[MACE-MPA-0 (machine-learned potential)] PdPt4Cr (space group #47): cell volume per atom = 15.1 Å^3/atom
[DFT (PBEsol)] AlCr (space group #221) (remark: not the ground state): cell volume per atom = 13.6 Å^3/atom
[PET-OMAD-S (machine-learned potential)] chalcopyrite AgAlSe2 (space group I-42d): cell volume per atom = 24.1 Å^3/atom; vs measured: volume 23.83 Å³/atom (diffraction)
[HISS] CoN (space group #216), at 3 GPa: cell volume per atom = 9.0 Å^3/atom
[MS-PBEl] Ga2AuLa (space group #166), +1.5% (0001) biaxial strain: cell volume per atom = 22.2 Å^3/atom
[MACE-MPA-0+D3(BJ) (machine-learned potential)] 2H-SnS2 (space group P-3m1): cell volume per atom = 22.2 Å^3/atom
[SevenNet-l3i5 (machine-learned potential)] RuSrBa2O6 (space group #87) (remark: not the ground state): cell volume per atom = 16.1 Å^3/atom
[DFT (PBEsol)] Ra2Be4As3P (space group Amm2): cell volume per atom = 19.5 Å^3/atom
[DFT (PBEsol)] Hg2ZnTeSSe (space group #4): cell volume per atom = 26.9 Å^3/atom
[BEEF-vdW] ordered Na1.25Li0.75S (space group #6): cell volume per atom = 19.3 Å^3/atom
[DFT-LDA] MgSbO2F (space group #11): cell volume per atom = 12.7 Å^3/atom
[PET-OMat-S (machine-learned potential)] Zn5Cd2STe6 (space group #160): cell volume per atom = 30.0 Å^3/atom
[r2SCAN+rVV10] Co4NbTaB4 (space group #65): cell volume per atom = 9.5 Å^3/atom
[MACE-MPA-0 (machine-learned potential)] Zn2SbTe (space group #187): cell volume per atom = 23.7 Å^3/atom
[HISS] Hf4Ge4Se3S (space group #107): cell volume per atom = 18.2 Å^3/atom
[PET-MAD-S 1.6 (machine-learned potential)] Sr3SiCl2 (space group #71): cell volume per atom = 31.4 Å^3/atom
[r2SCAN meta-GGA] Cu4RhNb (space group #216), at 3 GPa: cell volume per atom = 12.5 Å^3/atom
[r2SCAN+rVV10] full-Heusler AlFeCo2: cell volume per atom = 11.2 Å^3/atom
[HISS] SnNi3N (space group #221): cell volume per atom = 11.3 Å^3/atom
[PET-OMat-S+D3(BJ) (machine-learned potential)] PbK2Se2O8 (space group #166), -0.8% (11-20) biaxial strain: cell volume per atom = 15.4 Å^3/atom
[r2SCAN-L] NiRu2W (space group #123), uniaxially strained by +2% along [001]: cell volume per atom = 13.6 Å^3/atom
[PET-MAD-S 1.6 (machine-learned potential)] CuNaSe (space group #63), at 8 GPa: cell volume per atom = 17.6 Å^3/atom; vs measured: CuNaSe (P4/nmm) at ambient pressure: volume 19.11 Å³/atom (diffraction)
[MACE-MPA-0 (machine-learned potential)] ZnCuAu2 (space group #123) (remark: doubtful: it relaxed to a cell whose proportions differ from the given one's by over 8%): cell volume per atom = 15.6 Å^3/atom
[PET-OMat-S+D3(BJ) (machine-learned potential)] CdNa2Cl2Br2 (space group #139): cell volume per atom = 28.5 Å^3/atom